GGA-PBEsol predicts that K<sub>2</sub>Li<sub>2</sub>ThO<sub>4</sub> in C2/m, #12 (-2.25% biaxial strain parallel to (001)) has a static relative permittivity of 10.
PET-OMat-S (machine-learned potential) predicts that SrCaMgSe<sub>3</sub> in C2/c, #15 has a volume of 26 Å3/atom.
GGA-PBEsol gives CsRbLi<sub>2</sub>Se<sub>2</sub> in P4mm, #99 a lowest Γ-point phonon frequency excluding acoustic modes (imaginary reported as negative) of 60.49 cm⁻¹, an average high-frequency dielectric constant of 4.392 and a long-wavelength index of refraction (isotropic average) of 2.096.
r²SCAN gives LaPdZnGa<sub>2</sub> in I-4m2, #119 a formation energy from the elements of -0.7 eV atom⁻¹.
GGA-PBEsol predicts that CsKRb<sub>2</sub>Li<sub>4</sub>Te<sub>4</sub> in I4mm, #107 (+0.75% biaxial strain parallel to (001)) has a volume of 32 Å3/atom.
HSE gives Sc<sub>2</sub>YN<sub>3</sub> in Pmmn, #59 a calculated electronic band gap of 0.9 eV.
evGW@r²SCAN predicts that LiBiS<sub>2</sub> in R-3m, #166 (+1.5% biaxial strain parallel to (0001)) has a calculated electronic band gap of 2.2 eV.
LDA gives K2Na2SeTe in P4mm a modulus of rigidity (Hill average) of 12.43 GPa, a VRH Young's modulus of 31.71 GPa, a C11 of 43.30 GPa, a C12 of 8.70 GPa and a C13 of 17.43 GPa.
SevenNet-l3i5 (machine-learned potential) gives In3AlSb2As2 in C2 (at 1 GPa) a volume of 31 Å3/atom.
GGA-PBEsol gives RbVOBrCl<sub>3</sub> in P1, #1 a formation energy from the elements of -1.6 eV atom⁻¹.
r²SCAN gives MgCd<sub>3</sub>Se<sub>4</sub> in R3m, #160 a static relative permittivity of 9.
r²SCAN+D3(BJ)-ATM predicts that Al3Ga2NPAs3 in Cm has a calculated electronic band gap of 0.8 eV.
HISS gives NaAlSe<sub>2</sub> in I-42d, #122 a calculated minimum vertical band gap of 4.140 eV.
PET-MAD-S 1.6 (machine-learned potential) gives HfWS<sub>2</sub>Te<sub>2</sub> in P3m1, #156 (remark: doubtful: it includes the strain energy of another functional's geometry) a formation energy from the elements of -0.7 eV atom⁻¹.
HSEsol predicts that NbAgCu<sub>4</sub> in F-43m, #216 (remark: without LO-TO splitting) has a maximum zone-center phonon frequency (no LO-TO splitting) of 358 cm⁻¹.
r²SCAN gives SrHgO2 in P63/mmc (on the lattice of CaHgO2) (remark: doubtful: two programs disagree under PBEsol) a birefringence (n<sub>e</sub> − n<sub>o</sub>) of 0.238.
GGA-PBEsol gives Hf<sub>2</sub>CSi in P6<sub>3</sub>/mmc, #194 a volume of 15 Å3/atom.
PET-OMAD-S (machine-learned potential) predicts that CdHg<sub>3</sub>Te<sub>4</sub> in R3m, #160 has a formation energy from the elements of -0.2 eV atom⁻¹.
HSE gives ZrCuZn<sub>2</sub> in F-43m, #216 an electronic density of states near the Fermi level (within about 0.2 eV) of 0.275 states/eV per atom and a Fermi-surface average of v<sub>F</sub> of 8.264 10⁵ m/s.
PET-MAD-S 1.6 (machine-learned potential) predicts that Ca<sub>2</sub>CN<sub>2</sub>F<sub>2</sub> in P-3m1, #164 has a formation energy from the elements of -2.4 eV atom⁻¹.
LDA predicts that BiSbTi<sub>4</sub>O<sub>11</sub> in Cm, #8 has a formation energy from the elements of -2.8 eV atom⁻¹.
r²SCAN gives OsGaAl in I4mm, #107 (remark: without LO-TO splitting) a maximum zone-center phonon frequency (no LO-TO splitting) of 386 cm⁻¹.
HSE06+D3(BJ) predicts that C<sub>2</sub>F<sub>6</sub>O<sub>3</sub> in P-1, #2 has a volume of 14 Å3/atom. Measurements on C2F6O3 (P-1) find a volume of 12.73 Å³/atom (diffraction).
GGA-PBEsol predicts that ZrGeO<sub>4</sub> in I4<sub>1</sub>/a, #88 has a formation energy from the elements of -2.7 eV atom⁻¹.